Simulation summary

DFT (r2SCAN) gives AlGaGd in P6/mmm (superlattice period 1 + 1) a volume of 21 Å³/atom.

EAM (force field) predicts that Cu3Ag3Al2 in Pmm2 (1 + 1 superlattice) has a shear modulus (Hill average) of 31.51 GPa, a Young's modulus (Hill average) of 86.43 GPa, a highest zone-centre vibration of the computed cell of 274.4 cm⁻¹, a Poisson's ratio (Hill average) of 0.372, a longitudinal speed of sound in a polycrystal of 4.483 km/s and a transverse speed of sound in a polycrystal of 2.026 km/s.

DFT (r2SCAN) predicts that MnCoN2 in P-4m2 (1 + 1 superlattice) has a volume of 9 Å³/atom.

DD-PBE0 predicts that C₂CsN₂Rb in Pc (superlattice period 2 + 2) has a median energy of the optical transitions of 15.09 eV.

DFT (PBEsol) gives C₃CrHfTa in Imm2 a volume of 11 Å³/atom.

DFT (PBEsol) gives GaKOS in Pmm2 a computed band gap of 0.0 eV.

MACE-MPA-0+D3(BJ) (machine-learned potential) predicts that As₂GaIn in P3m1 (superlattice period 2 + 2) has an elastic Debye temperature of 242.6 K.

Measurements on CaSiO3 (P-1) find a volume of 13.26 Å³/atom (diffraction). AFQMC predicts that cubic monocalcium silicate perovskite has a volume of 9 Å³/atom.

DFT (PBEsol) predicts that Mg2CoRhGa3 in P2/m (2 + 2 superlattice) has a density of states within about 0.4 eV of the Fermi level of 0.470 states/eV per atom.

DFT (PBEsol) gives hexagonal yttrium disilicide a density of states within about 0.4 eV of the Fermi level of 0.520 states/eV per atom.

hybrid DFT (HSE06) predicts that LiNaS₄Sc₂ in P3m1 (superlattice period 3 + 3) has a median energy of the optical transitions of 6.515 eV.

Measurements on GeO2 (P42/mnm) find an optical gap of 5.35 eV (rutile, direct-allowed transition). hybrid DFT (HSE06) gives rutile GeO2 in P42/mnm a computed band gap of 3.7 eV.

Experimentally, MnS2 (Pa-3) has a band gap of 2.0 eV (approximate value quoted from Zhou et al.). hybrid DFT (HSE06) gives manganese disulphide in P3̄m1 a computed band gap of 0.2 eV.

DFT (r2SCAN) predicts that GeHfO₃ in R3m has an electron effective mass of 0.64 m_e.

DFT (r2SCAN) gives delafossite AgO₂Sc in R3̄m a volume of 14 Å³/atom.

hybrid DFT (HSE06) gives Ti6AlSn in P-3m1 (2 + 2 superlattice) a volume of 17 Å³/atom.

HSE03 gives SiTi₂ in I4/mcm a density of states within about 0.4 eV of the Fermi level of 0.419 states/eV per atom.

DFT (PBEsol) predicts that Ba₂CsKSb₂ in P3̄m1 (superlattice period 1 + 1) (remark: doubtful: the gap is so narrow that the bands may be inverted) has an electron effective mass of 0.31 m_e.

DFT (PBEsol) predicts that Cd₃SSeTe₄Zn₃ in P1 (superlattice period 2 + 2) has a volume of 28 Å³/atom.

WC+SOC predicts that NiSc in Pm3̄m has a density of states within about 0.4 eV of the Fermi level of 0.699 states/eV per atom.

DFT (PBEsol) gives Lu6InPbC2 in P4/mmm (1 + 1 superlattice) a density of states within about 0.4 eV of the Fermi level of 0.281 states/eV per atom.

TM gives RuSb in Pnma a density of states within about 0.4 eV of the Fermi level of 0.855 states/eV per atom.

LAK predicts that AlCr₅GaMo in Pmm2 (superlattice period 1 + 1) (remark: doubtful: it includes the strain energy of another functional's geometry) has a formation energy of 0.3 eV/atom.

PET-MAD-S 1.6 (machine-learned potential) predicts that AuGa₂InLa in Imm2 has a shear modulus (Hill average) of 30.92 GPa, a Young's modulus (Hill average) of 82.62 GPa, a highest zone-centre vibration of the computed cell of 218.6 cm⁻¹, a Poisson's ratio (Hill average) of 0.336, a longitudinal speed of sound in a polycrystal of 3.745 km/s and a transverse speed of sound in a polycrystal of 1.862 km/s.

hybrid DFT (HSE06) gives CrHfSeZr in Amm2 (superlattice period 1 + 1) (remark: doubtful: a missing or small moment may come from starting with too little spin, or none) a formation energy of -0.2 eV/atom.

DFT (r2SCAN) gives Fe6SiGe in Pm-3 (1 + 1 superlattice) an orbital moment of the most magnetic element of 0.062 μB, a Poisson's ratio (Hill average) of 0.292, a longitudinal speed of sound in a polycrystal of 6.095 km/s, a transverse speed of sound in a polycrystal of 3.302 km/s and an elastic Debye temperature of 478.9 K.

DFT (PBEsol) gives GeLi₂Se₃ in Cc a mean distance from Li to its 4 nearest neighbours of 2.556 Å.

DFT (PBEsol) gives Ag₃Pt in Pm3̄m (remark: doubtful) a density of states within about 0.4 eV of the Fermi level of 0.305 states/eV per atom.

DFT (PBEsol) predicts that B₂MoRe in P2/c (superlattice period 2 + 2) has a volume of 10 Å³/atom.

PET-MAD-S 1.6 (machine-learned potential) gives AuCuGaGeLa in P4̄m2 (superlattice period 2 + 2) a bulk modulus of 90 GPa.

DFT (LDA) predicts that C₂CuK in P4/mmm (remark: doubtful: it includes the strain energy of another functional's geometry) has a formation energy of 0.5 eV/atom.

PBEsol+DMFT predicts that FeMn₃Nb₄ in Pmmm has a largest lasting moment of a d shell in the paramagnet of 0.789 μB, a largest instantaneous moment of a d shell of 1.855 μB and a mass enhancement of the quasiparticles of 1.635.